First-principles data

According to PET-OMat-S (machine-learned potential), magnesium monosulfide (R3m) has a single-crystal elastic constant C44 of 18.03 GPa, a Poisson's ratio (Hill) of 0.346, a polycrystalline longitudinal sound velocity of 6.307 km/s, a transverse sound velocity v_t of the polycrystalline aggregate of 3.063 km/s and an elastic-constant Debye temperature T_D of 359.9 K.

According to SevenNet-0 (machine-learned potential), Mg5HgS4Se2 (P3m1) has a single-crystal elastic constant C44 of 13.99 GPa, a Poisson's ratio (Hill) of 0.353, a polycrystalline longitudinal sound velocity of 4.509 km/s, a transverse sound velocity v_t of the polycrystalline aggregate of 2.150 km/s and an elastic-constant Debye temperature T_D of 246.1 K.

According to PET-OMat-S (machine-learned potential), Co2AgSb4 (R-3m) has a single-crystal elastic constant C44 of 34.84 GPa, a Poisson's ratio (Hill) of 0.352, a polycrystalline longitudinal sound velocity of 3.873 km/s, a transverse sound velocity v_t of the polycrystalline aggregate of 1.849 km/s and an elastic-constant Debye temperature T_D of 226.0 K.

At the PET-OMat-S (machine-learned potential) level, Ru3Cu2Co7 (P3m1) shows a single-crystal elastic constant C44 of 79.24 GPa, a Poisson's ratio (Hill) of 0.281, a polycrystalline longitudinal sound velocity of 5.645 km/s, a transverse sound velocity v_t of the polycrystalline aggregate of 3.113 km/s and an elastic-constant Debye temperature T_D of 451.7 K.

According to r2SCAN meta-GGA, Mn2Cr3GaS8 (R-3m) (remark: not the ground state) has a single-crystal elastic constant C44 of 32.14 GPa, a maximum local spin moment of 4.300 μB, a Poisson's ratio (Hill) of 0.319, a polycrystalline longitudinal sound velocity of 6.082 km/s, a transverse sound velocity v_t of the polycrystalline aggregate of 3.139 km/s and an elastic-constant Debye temperature T_D of 394.2 K.

According to SevenNet-0 (machine-learned potential), TlLi2BiCl6 (R-3) has a single-crystal elastic constant C44 of 5.49 GPa, a Poisson's ratio (Hill) of 0.313, a polycrystalline longitudinal sound velocity of 2.685 km/s, a transverse sound velocity v_t of the polycrystalline aggregate of 1.400 km/s and an elastic-constant Debye temperature T_D of 150.4 K.

At the PET-MAD-S 1.6 (machine-learned potential) level, La2HfRh4Si3 (P-4m2) shows a single-crystal elastic constant C44 of 42.34 GPa, a Poisson's ratio (Hill) of 0.342, a polycrystalline longitudinal sound velocity of 4.652 km/s, a transverse sound velocity v_t of the polycrystalline aggregate of 2.280 km/s and an elastic-constant Debye temperature T_D of 289.1 K.

According to PET-OMat-S (machine-learned potential), In3Ag2Co2Sb3 (P3m1) (on the lattice of In3Cu2Co2Sb3) has a single-crystal elastic constant C44 of 42.90 GPa, a Poisson's ratio (Hill) of 0.379, a polycrystalline longitudinal sound velocity of 4.084 km/s, a transverse sound velocity v_t of the polycrystalline aggregate of 1.803 km/s and an elastic-constant Debye temperature T_D of 223.4 K.

At the GFN1-xTB (tight binding) level, TiCo2NiSi5 (P3m1) shows a single-crystal elastic constant C44 of 27.75 GPa, a Poisson's ratio (Hill) of 0.323, a polycrystalline longitudinal sound velocity of 5.731 km/s, a transverse sound velocity v_t of the polycrystalline aggregate of 2.933 km/s and an elastic-constant Debye temperature T_D of 405.7 K.

At the PET-OMat-S (machine-learned potential) level, RbTlZn2P2 (P-3m1) shows a single-crystal elastic constant C44 of 12.91 GPa, a Poisson's ratio (Hill) of 0.262, a polycrystalline longitudinal sound velocity of 3.501 km/s, a transverse sound velocity v_t of the polycrystalline aggregate of 1.989 km/s and an elastic-constant Debye temperature T_D of 223.2 K.

At the SevenNet-0 (machine-learned potential) level, MgZnSe2 (R3m) shows a single-crystal elastic constant C44 of 15.88 GPa, a Poisson's ratio (Hill) of 0.333, a polycrystalline longitudinal sound velocity of 4.327 km/s, a transverse sound velocity v_t of the polycrystalline aggregate of 2.163 km/s and an elastic-constant Debye temperature T_D of 246.2 K.

At the DFT-LDA level, Ba2CaSb2 (P-3m1) shows a single-crystal elastic constant C44 of 14.84 GPa, a Poisson's ratio (Hill) of 0.354, a polycrystalline longitudinal sound velocity of 3.052 km/s, a transverse sound velocity v_t of the polycrystalline aggregate of 1.450 km/s and an elastic-constant Debye temperature T_D of 144.3 K.

At the GGA-PBEsol level, LuCuSn2 (P4/nmm) shows a single-crystal elastic constant C44 of 35.63 GPa, a Poisson's ratio (Hill) of 0.282, a polycrystalline longitudinal sound velocity of 3.725 km/s, a transverse sound velocity v_t of the polycrystalline aggregate of 2.051 km/s and an elastic-constant Debye temperature T_D of 247.7 K.

At the SevenNet-l3i5 (machine-learned potential) level, MnNi3Al2 (P4/mmm) shows a single-crystal elastic constant C44 of 75.05 GPa and a Poisson's ratio (Hill) of 0.393.

At the GGA-PBEsol level, CsBaHgBi (F-43m) shows a single-crystal elastic constant C44 of 14.35 GPa, a Poisson's ratio (Hill) of 0.276, a polycrystalline longitudinal sound velocity of 2.255 km/s, a transverse sound velocity v_t of the polycrystalline aggregate of 1.255 km/s and an elastic-constant Debye temperature T_D of 122.7 K.

At the PET-OMat-S (machine-learned potential) level, SiGe7P16 (R-3) shows a single-crystal elastic constant C44 of 48.72 GPa, a Poisson's ratio (Hill) of 0.192, a polycrystalline longitudinal sound velocity of 5.729 km/s, a transverse sound velocity v_t of the polycrystalline aggregate of 3.535 km/s and an elastic-constant Debye temperature T_D of 443.2 K.

At the SevenNet-0 (machine-learned potential) level, CaBiAsO6 (P312) shows a single-crystal elastic constant C44 of 35.24 GPa, a Poisson's ratio (Hill) of 0.305, a polycrystalline longitudinal sound velocity of 5.143 km/s, a transverse sound velocity v_t of the polycrystalline aggregate of 2.726 km/s and an elastic-constant Debye temperature T_D of 379.1 K.

According to GGA-PBEsol, MnRu2PtNi4 (P4/mmm) has a single-crystal elastic constant C44 of 161.3 GPa, a Poisson's ratio (Hill) of 0.301, a polycrystalline longitudinal sound velocity of 5.769 km/s, a transverse sound velocity v_t of the polycrystalline aggregate of 3.078 km/s and an elastic-constant Debye temperature T_D of 448.1 K.

At the MACE-MPA-0 (machine-learned potential) level, MnCo2Ni9 (P4/mmm) (at 4 GPa) shows a single-crystal elastic constant C44 of 141.5 GPa, a Poisson's ratio (Hill) of 0.291, a polycrystalline longitudinal sound velocity of 6.450 km/s, a transverse sound velocity v_t of the polycrystalline aggregate of 3.502 km/s and an elastic-constant Debye temperature T_D of 524.2 K.

At the GGA-PBEsol level, Pb5CdSe3S3 (P4/mmm) shows a single-crystal elastic constant C44 of 15.81 GPa, a Poisson's ratio (Hill) of 0.280, a polycrystalline longitudinal sound velocity of 3.473 km/s, a transverse sound velocity v_t of the polycrystalline aggregate of 1.919 km/s and an elastic-constant Debye temperature T_D of 214.3 K.

According to EAM (force field), MgTaAg6 (P4/mmm) (on the lattice of MgTaPd6) has a single-crystal elastic constant C44 of 83.74 GPa, a Poisson's ratio (Hill) of 0.397, a polycrystalline longitudinal sound velocity of 4.400 km/s, a transverse sound velocity v_t of the polycrystalline aggregate of 1.819 km/s and an elastic-constant Debye temperature T_D of 243.1 K.

At the SevenNet-0 (machine-learned potential) level, Ga2Al3N3P2 (R3m) shows a single-crystal elastic constant C44 of 30.43 GPa, a Poisson's ratio (Hill) of 0.327, a hardness (Vickers, empirical estimate) of 4.994 GPa, a polycrystalline longitudinal sound velocity of 5.837 km/s, a transverse sound velocity v_t of the polycrystalline aggregate of 2.960 km/s and an elastic-constant Debye temperature T_D of 407.2 K.

According to MACE-MPA-0 (machine-learned potential), CdSc2O4 (P-42m) has a single-crystal elastic constant C44 of 29.85 GPa and a Poisson's ratio (Hill) of 0.346.

At the r2SCAN meta-GGA level, Sc2Co3Si (P63/mmc) shows a single-crystal elastic constant C44 of 65.93 GPa, a Poisson's ratio (Hill) of 0.279, a polycrystalline longitudinal sound velocity of 6.807 km/s, a transverse sound velocity v_t of the polycrystalline aggregate of 3.769 km/s and an elastic-constant Debye temperature T_D of 527.8 K.

According to MACE-MPA-0 (machine-learned potential), V2CoNiSi2 (P-4m2) has a single-crystal elastic constant C44 of 79.88 GPa, a Poisson's ratio (Hill) of 0.331, a polycrystalline longitudinal sound velocity of 7.074 km/s, a transverse sound velocity v_t of the polycrystalline aggregate of 3.558 km/s and an elastic-constant Debye temperature T_D of 496.9 K.

At the r2SCAN meta-GGA level, In2Ga2AsSb3 (R-3m) shows a single-crystal elastic constant C44 of 31.76 GPa, a Poisson's ratio (Hill) of 0.314, a polycrystalline longitudinal sound velocity of 3.747 km/s, a transverse sound velocity v_t of the polycrystalline aggregate of 1.953 km/s and an elastic-constant Debye temperature T_D of 223.6 K.

At the MACE-MPA-0 (machine-learned potential) level, NiAl7 (I4/mmm) shows a single-crystal elastic constant C44 of 23.70 GPa, a Poisson's ratio (Hill) of 0.378, a polycrystalline longitudinal sound velocity of 6.298 km/s, a transverse sound velocity v_t of the polycrystalline aggregate of 2.787 km/s and an elastic-constant Debye temperature T_D of 377.2 K.

At the MACE-MPA-0 (machine-learned potential) level, Ti5Mo (P-3m1) (on the lattice of V5Mo) shows a single-crystal elastic constant C44 of 34.84 GPa, a Poisson's ratio (Hill) of 0.437, a polycrystalline longitudinal sound velocity of 6.778 km/s, a transverse sound velocity v_t of the polycrystalline aggregate of 2.274 km/s and an elastic-constant Debye temperature T_D of 321.7 K.

At the SevenNet-l3i5 (machine-learned potential) level, Cr8Pt (I4/mmm) shows a single-crystal elastic constant C44 of 83.18 GPa, a Poisson's ratio (Hill) of 0.387, a polycrystalline longitudinal sound velocity of 5.924 km/s, a transverse sound velocity v_t of the polycrystalline aggregate of 2.544 km/s and an elastic-constant Debye temperature T_D of 372.4 K.

According to SevenNet-0 (machine-learned potential), Hf3Co2Ni3 (P-62m) (remark: doubtful: it relaxed to a cell whose proportions differ from the given one's by over 8%) has a single-crystal elastic constant C44 of 41.65 GPa, a Poisson's ratio (Hill) of 0.414, a polycrystalline longitudinal sound velocity of 4.202 km/s, a transverse sound velocity v_t of the polycrystalline aggregate of 1.606 km/s and an elastic-constant Debye temperature T_D of 220.8 K.

According to PET-MAD-S 1.6 (machine-learned potential), PtCu3Al3 (R3m) has a single-crystal elastic constant C44 of 61.00 GPa, a Poisson's ratio (Hill) of 0.308, a polycrystalline longitudinal sound velocity of 4.909 km/s, a transverse sound velocity v_t of the polycrystalline aggregate of 2.584 km/s and an elastic-constant Debye temperature T_D of 358.2 K.

At the GGA-PBEsol level, NaCl-type indium monoarsenide (at 1 GPa) shows a single-crystal elastic constant C44 of 16.80 GPa, a Poisson's ratio (Hill) of 0.329, a polycrystalline longitudinal sound velocity of 4.067 km/s, a transverse sound velocity v_t of the polycrystalline aggregate of 2.052 km/s and an elastic-constant Debye temperature T_D of 243.4 K. Experiment gives InAs (F-43m) at ambient pressure a Poisson's ratio of 0.282 (isotropic average of measured elastic constants), a longitudinal speed of sound of 4.28 km/s and a transverse speed of sound of 2.35 km/s. Experiment gives InAs (zinc blende, F-43m) at ambient pressure a Debye temperature of 247 K.